silver aluminum diselenide (P4_2/m), Si on the Al site, site fraction 1/8 | DFT (PBEsol) | calculated widest gap near the Fermi level: 1.604 eV | calculated gap between filled and empty levels: 0.093 eV [experiment: undoped AgAlSe2 (I-42d): band gap = 2.55 eV]
antiferrodistortive strontium titanium oxide, Ca on the Ti site, site fraction 1/8 | HSE06 hybrid DFT | calculated widest gap near the Fermi level: 2.743 eV | calculated gap between filled and empty levels: 0.000 eV | net spin moment of the cell: 2 μB | largest spin moment on one atom: 0.346 μB [experiment: undoped SrTiO3 (perovskite, I4/mcm): band gap = 3.26 eV (single crystal, 3 K, optical absorption)]